DFT results

r2SCAN predicts that sodium bisulfate (space group P1) has a net moment of 0.0 μB per atom.
r²SCAN+rVV10 predicts that silver indium sulfide (space group R-3m) has a volume of 20 Å³ per atom. When it is measured, the volume is 19.76 Å³/atom (diffraction).
PBE gives YPd$_2$Al$_3$ (space group P6/mmm) a volume of 18 Å³ per atom.
r²SCAN+rVV10 predicts that K$_3$O(N$_3$) (space group P4/mbm) has a net moment of 0.0 μB per atom.
r2SCAN gives KAu$_3$Te$_2$ (space group P-3m1) an energy of formation of -0.4 eV per atom.
HSEsol predicts that NaMg2AlTe4 (space group Pmn21) has a net moment of 0.0 μB per atom.
PBE predicts that Cs$_2$PtHg (space group P-3m1) has a density of 6.43 g/cm³, a cohesive energy of 1.99 eV/atom and a states at Fermi level of 0.32 per eV per atom.
r²SCAN+rVV10 gives LiCdAlF$_6$ (space group P312) a volume of 12 Å³ per atom.
r²SCAN+U predicts that chromium dioxide (space group C2/m) has a density of 4.75 g/cm³, an energy above competing phases of 33 meV/atom and a states at Fermi level of 0.15 per eV per atom. In the lab, CrO2 (P42/mnm) shows a density of 4.9 g/cm³.
PBEsol gives SrAlSiN$_3$ (space group P2$_1$) a rise of pressure for each kelvin at fixed volume and 300 K by PBEsol of 1.83 MPa/K.
r2SCAN gives LiFePt$_2$ (space group Cmmm) a volume of 13 Å³ per atom.
r2SCAN gives K2Ta3Se9 (space group Amm2) a net moment of 0.0 μB per atom.